Simulation summary

Task: estimate the DFT (PBEsol) result for InAgO (space group P$\bar{4}$2m).
Answer: formation energy -0.22 eV per atom

Experiment gives AlCl3 (C2/m) a formation enthalpy of -704.3 kJ/mol (298.15 K, evaluated thermochemical table).
Q: What does r2SCAN meta-GGA give for AlCl3 (space group P321)?
A: The formation energy is -1.53 eV per atom.

Q: What does DFT-LDA give for Y$_2$ScBN$_4$ (space group Cm)?
A: The formation energy is -1.55 eV per atom.

Task: estimate the RPBE result for La$_2$CuTiS$_6$ (space group Fm$\bar{3}$m) (remark: doubtful: it includes the strain energy of another functional's geometry).
Answer: formation energy -1.23 eV per atom

Task: estimate the PBE+D3(BJ) result for ZrSeTe (space group P3m1).
Answer: formation energy -1.11 eV per atom

Q: What does DFT (PBEsol) give for PdNi$_3$Ge$_2$Si$_2$ (space group Pm)?
A: The formation energy is -0.48 eV per atom.

Task: estimate the DFT (PBE) result for PtCoOSe (space group R3m).
Answer: formation energy -0.28 eV per atom

Q: What does DFT (PBE) give for MgLa$_4$Ni (space group F$\bar{4}$3m)?
A: The formation energy is -0.17 eV per atom.

Task: estimate the rev-vdW-DF2 result for NbGe$_2$Sb (space group P3m1).
Answer: formation energy 0.27 eV per atom

Task: estimate the DFT (PBE) result for WMoTe4 (space group P-6m2) (remark: doubtful: it includes the strain energy of another functional's geometry).
Answer: formation energy -0.09 eV per atom

Experiment gives SrPbO3 (Pnma) a formation enthalpy of -949.4 kJ/mol (powder, 298.15 K, isoperibol solution calorimetry in 6M HCl).
Task: estimate the SevenNet-0 (machine-learned potential) result for SrPbO$_3$ (space group Imma).
Answer: formation energy -1.76 eV per atom

Task: estimate the MACE-MPA-0 (machine-learned potential) result for Cu$_2$MgSnS$_4$ (space group P$\bar{3}$m1).
Answer: formation energy -0.42 eV per atom

Q: What does DFT-LDA give for TeMoO$_6$ (space group P2$_1$/m) (remark: doubtful: it includes the strain energy of another functional's geometry)?
A: The formation energy is -1.54 eV per atom.

Task: estimate the PET-MAD-S 1.6 (machine-learned potential) result for Ge$_2$BiSbTe$_5$ (space group P1) (67% unlike-species pairs, P1 ordering).
Answer: formation energy -0.09 eV per atom

Q: What does SCAN give for ordered Sn$_{0.25}$Si$_{0.75}$O$_2$ (space group C2/m) (remark: doubtful: it includes the strain energy of another functional's geometry)?
A: The formation energy is -2.58 eV per atom.

Q: What does PET-MAD-S 1.6 (machine-learned potential) give for AgBeSb (space group P63mc)?
A: The formation energy is 0.19 eV per atom.

Task: estimate the DFT-LDA result for Ag$_3$Cu$_2$NiSn$_2$ (space group Pmm2) (remark: doubtful: it includes the strain energy of another functional's geometry).
Answer: formation energy 0.04 eV per atom

Task: estimate the r2SCAN+D3(BJ) result for LaSi6 (space group Cmcm) (remark: doubtful: it includes the strain energy of another functional's geometry).
Answer: formation energy -0.15 eV per atom

Task: estimate the DFT (PBE) result for ordered Cd$_{0.5}$Zn$_{0.5}$O (space group Pmc2$_1$).
Answer: formation energy -1.21 eV per atom

Task: estimate the DFT (PBE) result for Fe$_2$CoMn (space group P4/mmm).
Answer: formation energy 0.04 eV per atom

Task: estimate the DFT-LDA result for CoV$_2$RuO$_6$ (space group R3) (remark: doubtful: it includes the strain energy of another functional's geometry).
Answer: formation energy -1.97 eV per atom

Q: What does RPBE give for Mn2SSe (space group C222) (remark: doubtful: it includes the strain energy of another functional's geometry)?
A: The formation energy is -0.69 eV per atom.

Task: estimate the DFT (PBE) result for SnSi$_5$C$_3$Ge$_3$ (space group Pm) (remark: doubtful: it includes the strain energy of another functional's geometry).
Answer: formation energy 0.33 eV per atom

Task: estimate the SCAN result for Sc7InN8 (space group P2/m) (remark: doubtful: it includes the strain energy of another functional's geometry).
Answer: formation energy -1.92 eV per atom